First-principles data

At the HSE12s level, CoPd₂PtTe₆ (R3̄) (at 0.5 gigapascals) shows a volume of 22.7 Å³ per atom.
According to SevenNet-0 (machine-learned potential), C₄H₆Se₄ (P2₁/c) (remark: doubtful: it includes the strain energy of another functional's geometry) has a formation energy of 0.06 eV per atom.
According to DFT-PBEsol, MnFe₂Ni₂Ir₇ (Cmm2) has a volume of 12.8 Å³ per atom.
As measured, unstrained Cu2CdSnS4 (I-42m) has a band gap of 1.41 eV. According to SCAN, stannite CCdTS (ε_[110] = -0.5%, uniaxial) has a calculated smallest direct gap of 0.299 eV.
At the DFT-PBEsol level, Mg3TaS4 (Cmmm) shows a formation energy of -1.10 eV per atom.
According to hybrid DFT (HSE06), Cd2Mg6S5Te3 (P3m1) (-0.5% biaxial strain in the (0001) plane) has a calculated band gap of 1.35 eV.
According to DFT (r2SCAN), Fe5CoRh2 (I4/mmm) (-1.5% biaxial strain in the (001) plane) has a density of states within about 0.2 eV of the Fermi level of 0.285 states/eV per atom, a spin polarisation near the Fermi level of -9.56 %, a largest spin moment on one atom of 3.187 μB, an energy relative to the unstrained cell of 5.321 meV/atom and a mean in-plane stress, positive in tension of -4.486 GPa.
In the lab, CuCrO2 (R-3m) shows an ordered moment of 2.8 μB (single crystal, for Cr, 5 K, neutron diffraction). At the DD-PBE0 level, 2H-copper(I) chromite (collinear uudd ordering) shows a largest spin moment on one atom of 2.860 μB.
According to rVV10, MoTaSnS₆ (Cm) has a formation energy of -0.78 eV per atom.
At the DFT-PBEsol level, ZnSiPSb (Cc) (lattice fixed to that of ZnSiPAs) shows a transverse speed of sound in a polycrystal of 2.899 km/s and an elastic Debye temperature of 356.9 K.
In experiments on MgIn2S4 (Fd-3m) at ambient pressure, the volume is 21.80 Å³/atom (diffraction). According to PET-OMat-S (machine-learned potential), MgIn2S4 (I422) (at 4 GPa) has a volume of 21.4 Å³ per atom.
At the DFT (r2SCAN) level, Ti₃Sn (Pm3̄m) ((110) in-plane biaxial strain of -1.2%) shows a density of states within about 0.2 eV of the Fermi level of 1.210 states/eV per atom, an energy relative to the unstrained cell of 4.153 meV/atom and a mean in-plane stress, positive in tension of -3.111 GPa.
According to PBEsol+DMFT, pyrochlore Ca₂Ru₂O₇ has a largest lasting moment of a d shell in the paramagnet of 1.816 μB and a largest instantaneous moment of a d shell of 2.316 μB.
According to rev-vdW-DF2, Pd₃Sn₇ (Im3̄m) has a density of states within about 0.4 eV of the Fermi level of 0.516 states/eV per atom.
At the DFT-PBEsol level, MnZnF₄ (P1̄) (remark: not the ground state) shows a shear modulus (Hill average) of 27.56 GPa, a Young's modulus (Hill average) of 75.10 GPa, a highest zone-centre vibration of the computed cell of 473.4 cm⁻¹, a largest spin moment on one atom of 4.327 μB, an energy relative to the Pnc2 order of 1.213 meV/atom and a Poisson's ratio (Hill average) of 0.363.
According to SOGGA, V₄Pd₅Pt₃ (C2) has a formation energy of -0.43 eV per atom.